{"compound": "Ca3Fe2Si3O12", "space_group": "Ia-3d", "method": "B3LYP", "cell volume per atom [A^3/atom]": 11.2, "measured": "volume 10.97 Å³/atom (293 K, diffraction)"}
{"compound": "1T-VSe2", "space_group": "P-3m1", "method": "DFT-HSE06", "cell volume per atom [A^3/atom]": 23.4}
{"compound": "Ca4LaO(BO3)3", "space_group": "Cm", "method": "HSE06+D3", "cell volume per atom [A^3/atom]": 12.6, "measured": "volume 13.01 Å³/atom (diffraction)"}
{"compound": "A15-type V3Ge", "method": "DFT-PBEsol", "cell volume per atom [A^3/atom]": 13.0, "measured": "volume 13.69 Å³/atom (diffraction)"}
{"compound": "Fe7C3", "space_group": "Pnma", "method": "DFT-r2SCAN", "cell volume per atom [A^3/atom]": 9.1, "measured": "volume 9.31 Å³/atom (diffraction)"}
{"compound": "B1 SrTe", "system": "r2SCAN+rVV10 optimized structure", "method": "AFQMC", "remark": "in a supercell of 8 atoms, carried to the infinite crystal by the RPA", "cell volume per atom [A^3/atom]": 37.0}
{"compound": "NaCl", "method": "PET-OMATPES (a learned potential that was trained on r2SCAN), at its own relaxed structure and not DFT's", "cell volume per atom [A^3/atom]": 21.8, "measured": "volume 22.43 Å³/atom (298 K, diffraction)"}
{"compound": "zinc-blende ZnS", "method": "DFT-HSE06", "cell volume per atom [A^3/atom]": 20.0, "measured": "volume 19.78 Å³/atom (diffraction)"}
{"compound": "cubic SiP2", "method": "BLYP", "cell volume per atom [A^3/atom]": 16.9, "measured": "volume 15.36 Å³/atom (diffraction)"}
{"compound": "Pd2Al", "space_group": "Pnma", "method": "DFT-r2SCAN", "cell volume per atom [A^3/atom]": 14.3}
{"compound": "half-Heusler LuPtBi", "method": "r2SCANh", "cell volume per atom [A^3/atom]": 24.0}
{"compound": "Ta4AlC3", "space_group": "P6_3/mmc", "method": "AM05", "cell volume per atom [A^3/atom]": 12.5, "measured": "volume 12.64 Å³/atom (293 K, diffraction)"}
{"compound": "antifluorite Li2Se", "space_group": "Fm-3m", "method": "revPBE+D3", "cell volume per atom [A^3/atom]": 16.1, "measured": "volume 18.05 Å³/atom (diffraction)"}
{"compound": "rock-salt NbC", "method": "r2SCANh", "cell volume per atom [A^3/atom]": 11.2, "measured": "volume 11.16 Å³/atom (diffraction)"}
{"compound": "rhombohedral AgTaO3", "space_group": "R3c", "method": "DFT-r2SCAN", "cell volume per atom [A^3/atom]": 12.1, "measured": "volume 12.10 Å³/atom (diffraction)"}
{"compound": "antifluorite K2S", "method": "optB86b-vdW", "cell volume per atom [A^3/atom]": 33.1, "measured": "volume 33.65 Å³/atom (diffraction)"}
{"compound": "orthorhombic K3SbS4", "method": "r2SCAN+D4", "cell volume per atom [A^3/atom]": 28.8, "measured": "volume 29.12 Å³/atom (diffraction)"}
{"compound": "Li2CdGeS4", "space_group": "Pmn2_1", "method": "PBE0", "cell volume per atom [A^3/atom]": 21.3, "measured": "volume 21.10 Å³/atom (296 K, diffraction)"}
{"compound": "CsCl-type LuPd", "space_group": "Pm-3m", "method": "HSE06+D3", "cell volume per atom [A^3/atom]": 19.3, "measured": "volume 19.91 Å³/atom (diffraction)"}
{"compound": "MnPd", "space_group": "Pm-3m", "method": "PET-OMat (a learned potential that was trained on PBE), at its own relaxed structure and not DFT's", "remark": "in space group P4/mmm", "cell volume per atom [A^3/atom]": 15.2, "measured": "volume 15.63 Å³/atom (diffraction)"}
{"compound": "W5B21", "space_group": "P63/m", "method": "r2SCANh", "cell volume per atom [A^3/atom]": 8.4}
{"compound": "famatinite-type Cu3SbSe4", "method": "PBE0", "cell volume per atom [A^3/atom]": 22.9, "measured": "volume 22.59 Å³/atom (diffraction)"}
{"compound": "NbIr", "space_group": "P4/mmm", "method": "optB86b-vdW", "cell volume per atom [A^3/atom]": 15.8, "measured": "volume 15.65 Å³/atom (diffraction)"}
{"compound": "MnGa4", "space_group": "Im-3m", "method": "r2SCANh", "cell volume per atom [A^3/atom]": 17.5}
{"compound": "B27-TiB", "method": "PET-OMATPES (a learned potential that was trained on r2SCAN), at its own relaxed structure and not DFT's", "cell volume per atom [A^3/atom]": 10.6, "measured": "volume 10.67 Å³/atom (diffraction)"}
{"compound": "In4Te3", "space_group": "Pnnm", "method": "BLYP", "remark": "it relaxed far from the starting structure", "cell volume per atom [A^3/atom]": 39.5, "measured": "volume 31.62 Å³/atom (diffraction)"}
{"compound": "Cu2SnS3", "space_group": "Cc", "method": "LAK", "cell volume per atom [A^3/atom]": 21.1, "measured": "volume 20.11 Å³/atom (diffraction)"}
{"compound": "zircon-type LuVO4", "space_group": "I4_1/amd", "method": "vdW-DF2", "cell volume per atom [A^3/atom]": 13.7, "measured": "volume 12.80 Å³/atom (298 K, diffraction)"}
{"compound": "D-type Er2S3", "method": "DFT-PBEsol", "cell volume per atom [A^3/atom]": 22.3, "measured": "volume 22.95 Å³/atom (diffraction)"}
{"compound": "UAs2", "space_group": "P4/nmm", "method": "MS2", "cell volume per atom [A^3/atom]": 20.5, "measured": "volume 21.15 Å³/atom (diffraction)"}
{"compound": "Na3As-type Na3Sb", "method": "revPBE", "cell volume per atom [A^3/atom]": 31.1, "measured": "volume 29.48 Å³/atom (diffraction)"}
{"compound": "skutterudite IrAs3", "method": "DFT-r2SCAN", "cell volume per atom [A^3/atom]": 19.3, "measured": "volume 18.97 Å³/atom (diffraction)"}